Benchmark for Ca2CuO2Cl2 (I4/mmm)

Band gap. Calculations give 0.00 eV with AM05, 3.05 eV with hybrid DFT (HSE06), 0.00 eV with LDA+U, 2.52 eV with mBJ, 0.00 eV with DFT (r2SCAN), 0.00 eV with DFT (LDA), 0.00 eV with MS2, 0.00 eV with PBE+D3(BJ), 0.00 eV with DFT-PBEsol, 0.00 eV with TPSS, 0.00 eV with PBE+D4, 0.00 eV with HSEsol, 0.00 eV with WC and 0.00 eV with DFT-PBE. Measurements give 2.0 eV (single crystal, 77 K, scanning tunnelling spectroscopy) and 2.04 eV (optical gap, charge-transfer peak in steady-state reflectivity at room temperature).

Lattice constant c. Calculations give 14.88 Å with DFT-PBEsol, 14.5 Å with DFT (LDA), 14.96 Å with rev-vdW-DF2 and 15.2 Å with DFT (r2SCAN). Experiment gives 15.041 Å (tetragonal K2NiF4-type, 300 K, diffraction), 14.975 Å (diffraction) and 15.032 Å (single crystal, 293 K, single-crystal X-ray diffraction).

Néel temperature. Calculations give 237 K with r²SCAN linear response, Monte Carlo and 235 K with DFT (r2SCAN). Measurements give 247 K (by neutron diffraction, on a single crystal).

Lattice constant a. Calculations give 3.783 Å with DFT (LDA), 3.857 Å with rev-vdW-DF2, 3.83 Å with DFT-PBEsol and 3.838 Å with DFT (r2SCAN). In the lab it is 3.868 Å (single crystal, 293 K, single-crystal X-ray diffraction), 3.866 Å (K2NiF4 type, X-ray diffraction) and 3.867 Å (tetragonal K2NiF4-type, 300 K, diffraction).